According to optB88-vdW, CdZn2S2Se in I-4m2, no. 119 has a volume per atom of 23 Å³/atom.

According to DFT-PBEsol, β-Si3N4 has a volume per atom of 10 Å³/atom. As measured, it has a volume of 10.42 Å³/atom (diffraction).

According to GFN1-xTB (tight binding), 2H-WS2 in P63/mmc has a volume per atom of 17 Å³/atom. Measurements on it find a volume of 17.68 Å³/atom (diffraction).

According to WC, rock-salt SrS in Fm-3m, no. 225 has a volume per atom of 27 Å³/atom. When SrS (Fm-3m) is measured, the volume is 27.27 Å³/atom (diffraction).

According to MACE-MPA-0 (machine-learned potential), FeCoNi2 in Pmm2, no. 25 (+1.2% (100) biaxial strain) has a volume per atom of 11 Å³/atom.

According to DFT-PBE, MnRh6Co in P-6m2 (-2.4% uniaxial strain along [1-100]) has a volume per atom of 13 Å³/atom.

According to DFT-PBEsol, TaAs in I4_1md, no. 109 has a volume per atom of 17 Å³/atom.

At the DFT-PBEsol level, BaFCl in P4/nmm, no. 129 shows a volume per atom of 22 Å³/atom. As measured, it has a volume of 23.56 Å³/atom (diffraction).

At the CHGNet 0.3.0 (machine-learned potential) level, Ba2FeNbO6 in P4/mmm, no. 123 (-1.6% (110) biaxial strain) shows a volume per atom of 14 Å³/atom.

According to DFT-PBE, HfSe2 in P2_1/c, no. 14 (-2% (100) biaxial strain) has a volume per atom of 23 Å³/atom.

At the DFT-PBE level, V6SnGe in Pm-3 shows a volume per atom of 14 Å³/atom.

According to DFT-PBE, Ag2CO3 in C2/m (at 5 GPa) has a volume per atom of 12 Å³/atom. Experiment gives Ag2CO3 (P21/m) at ambient pressure a volume of 12.57 Å³/atom (diffraction).

According to AM05, Zr2Nb3C2N3 in R3m, no. 160 (at p = 12 GPa) has a volume per atom of 11 Å³/atom.

At the DFT-PBEsol level, monoclinic WO3 in P2_1/c, no. 14 (+2% (001) biaxial strain) shows a volume per atom of 14 Å³/atom. When unstrained WO3 (P21/c) is measured, the volume is 13.24 Å³/atom (diffraction).

At the SevenNet-0 (machine-learned potential) level, α-MoGe2 shows a volume per atom of 16 Å³/atom. In experiments on MoGe2 (Pnma), the volume is 15.65 Å³/atom (diffraction).

According to DFT-PBE, Mg4As2O9 in P-3c1 (-3.6% biaxial strain in the (0001) plane) has a volume per atom of 10 Å³/atom.